DFT results

Calculations on an As_{Ge} center (site 2 of 3) in orthorhombic W₄Ge₃Si₅ (Amm2) (sublattice concentration 1/6) with GGA-PBEsol yield an electronic DOS in a window of about ±0.4 eV centered on the Fermi energy of 0.196 states/eV per atom.
Calculations on a N_{S} center in trigonal PtZrSSe₃ (P3m1) (sublattice concentration 1/4) with rev-vdW-DF2 yield an electronic DOS in a window of about ±0.4 eV centered on the Fermi energy of 0.235 states/eV per atom.
Calculations on tetragonal MnLaSi (P4/nmm) with r²SCAN (remark: doubtful: it relaxed to a cell whose proportions differ from the given one's by over 8%) yield an electronic DOS in a window of about ±0.4 eV centered on the Fermi energy of 0.625 states/eV per atom, a spin polarization around the Fermi energy of -53.20 % and a maximum atom-resolved spin moment of 2.490 Bohr magnetons. Experimentally, it has an ordered moment of 3.27 μB (powder, for Mn, 1.4 K, neutron diffraction).
With GGA-PBE, we obtain for cubic Ni₃Cu (Pm3̄m) an electronic DOS in a window of about ±0.4 eV centered on the Fermi energy of 1.326 states/eV per atom, a spin polarization around the Fermi energy of -51.54 %, a polarization-averaged intraband plasma energy of 5.780 eV, a ρ × λ (directional average) of 6.553 10⁻¹⁶ Ω m² and a ΔE_mix vs. Fm3̄m Ni and Fm3̄m Cu of 33.23 meV per atom.
Calculations on an O_{N} center (next to 6 Ti) in tetragonal Ti₃Hf₂N₅ (I4/mmm) (10% O doping) with RPBE+U yield an electronic DOS in a window of about ±0.4 eV centered on the Fermi energy of 0.376 states/eV per atom.
Calculations on W3ReS6Se2 (Cm) with PBE+D3(BJ) (remark: doubtful) yield an electronic DOS in a window of about ±0.4 eV centered on the Fermi energy of 0.294 states/eV per atom.
With rSCAN, we obtain for Ga substituting for Ge (next to 3 Ge and 1 Sn) in SnGe3 (P63mc) (4.17% Ga) an electronic DOS in a window of about ±0.4 eV centered on the Fermi energy of 0.120 states/eV per atom.
With GGA-PBEsol, we obtain for rhombohedral Si₇C₃Ge₄ (R3m) an electronic DOS in a window of about ±0.4 eV centered on the Fermi energy of 0.127 states/eV per atom.
Calculations on a Ge_{Si} center (next to 2 Ni, 1 Pd and 4 Pt) in monoclinic Ni₃Pd₂Pt₃Si₄ (Pm) (sublattice concentration 1/8) with GGA-PBE yield an electronic DOS in a window of about ±0.4 eV centered on the Fermi energy of 0.222 states/eV per atom.
Calculations on a V_{In} (q = 0) center in hexagonal InAc₃ (P6₃/mmc) (calculated in a cell of 24 atoms) with r2SCAN+D3(BJ) yield an electronic DOS in a window of about ±0.4 eV centered on the Fermi energy of 1.140 states/eV per atom.
Calculations on an O_{N} center in rhombohedral NbHfCN (R3m) (sublattice concentration 1/7) with r²SCAN yield an electronic DOS in a window of about ±0.4 eV centered on the Fermi energy of 0.315 states/eV per atom.
With GGA-PBEsol, we obtain for trigonal GeSi₂C₂Sn (P3m1) an electronic DOS in a window of about ±0.4 eV centered on the Fermi energy of 0.138 states/eV per atom.
With LDA, we obtain for Mg substituting for Sn in Si2GeSn (R3m) (1 in 7) an electronic DOS in a window of about ±0.4 eV centered on the Fermi energy of 0.164 states/eV per atom.
Calculations on orthorhombic TiZrSi₂ (Pmn2₁) with GGA-PBEsol yield an electronic DOS in a window of about ±0.4 eV centered on the Fermi energy of 0.365 states/eV per atom.
With SCAN, we obtain for Cl substituting for S in Ni3S2 (R32) (under -3% of biaxial strain in the (0001) plane, 25% Cl) an electronic DOS in a window of about ±0.4 eV centered on the Fermi energy of 0.596 states/eV per atom.
With r²SCAN, we obtain for hexagonal CuSrSb (P6₃/mmc) an electronic DOS in a window of about ±0.4 eV centered on the Fermi energy of 0.085 states/eV per atom.